DFT results

Lu$_{5}$Sn$_{3}$ (P6$_{3}$/mcm, no. 193)
functional: rev-vdW-DF2
unit-cell edge length a: 8.702 angstrom
c: 6.329 angstrom

InVO$_{4}$ (Cmcm, no. 63)
functional: SCAN
formation energy per atom: -2.29 eV atom⁻¹

BiTeI (P3m1, no. 156)
functional: GGA-PBEsol
unit-cell edge length a: 4.336 angstrom
c: 6.879 angstrom
experiment: a = 4.31, c = 6.83 Å (CdI2 type (C6))

hexagonal MnPtGa (P6$_{3}$/mmc, no. 194)
functional: SCAN
formation energy per atom: -0.69 eV atom⁻¹

B1 RbCl
functional: MS2
unit-cell edge length a: 6.593 angstrom
experiment: a = 6.57 Å (NaCl structure)

Cs$_{2}$MgGe$_{3}$Se$_{8}$ (P2$_{1}$2$_{1}$2$_{1}$, no. 19)
functional: GGA-PBEsol
cell volume per atom: 30.8 Å³ per atom
experiment: volume 30.95 Å³/atom (293 K, diffraction)

NdIr$_{2}$ (Fd$\bar{3}$m, no. 227)
functional: RPBE
unit-cell edge length a: 7.736 angstrom
experiment: a = 7.605 Å (C15 Cu2Mg type)

rutile MnF$_{2}$ (P4$_{2}$/mnm, no. 136)
functional: GGA-PBE
spin contribution to the Mn magnetic moment: 4.18 μB
experiment: ordered moment 5.12 μB (for Mn, neutron powder diffraction)

spinel ZnCr$_{2}$O$_{4}$
functional: HSE06+D3
remark: in its own antiferromagnetic order
magnetization M: 0.00 Bohr magnetons per atom

Na$_{3}$Sn$_{2}$ClF$_{6}$ (R$\bar{3}$c, no. 167), based on the r2SCAN crystal structure
functional: an optimally tuned hybrid with spin-orbit coupling
calculated E$_{g}$ (direct): 6.07 eV

rutile SnO$_{2}$
functional: r2SCAN+rVV10
cell volume per atom: 12.0 Å³ per atom
experiment: volume 11.97 Å³/atom (diffraction)

BaFeF$_{4}$ (Cmc2$_{1}$, no. 36), based on the r2SCAN crystal structure
functional: HSE06
remark: on the structure from r²SCAN
high-frequency dielectric constant: 2.37

cubic ScF$_{3}$
functional: r2SCAN0
high-frequency dielectric constant: 1.96

hcp Zn (P6$_{3}$/mmc, no. 194)
functional: RPBE
speed of sound for longitudinal waves: 3.84 km/s
transverse elastic wave velocity: 2.23 km/s
characteristic Debye temperature Θ: 281 K
experiment: longitudinal speed of sound 4210 m/s (rolled), transverse speed of sound 2.4 km/s (isotropic), Debye temperature 327 K (low-temperature value)

Tl$_{2}$Hg$_{3}$Se$_{4}$ (C2/c, no. 15)
functional: OFR2
cell volume per atom: 27.7 Å³ per atom
experiment: volume 27.26 Å³/atom (293 K, diffraction)

B2 YIr
functional: r2SCAN+D3
cell volume per atom: 19.7 Å³ per atom
experiment: volume 19.65 Å³/atom (diffraction)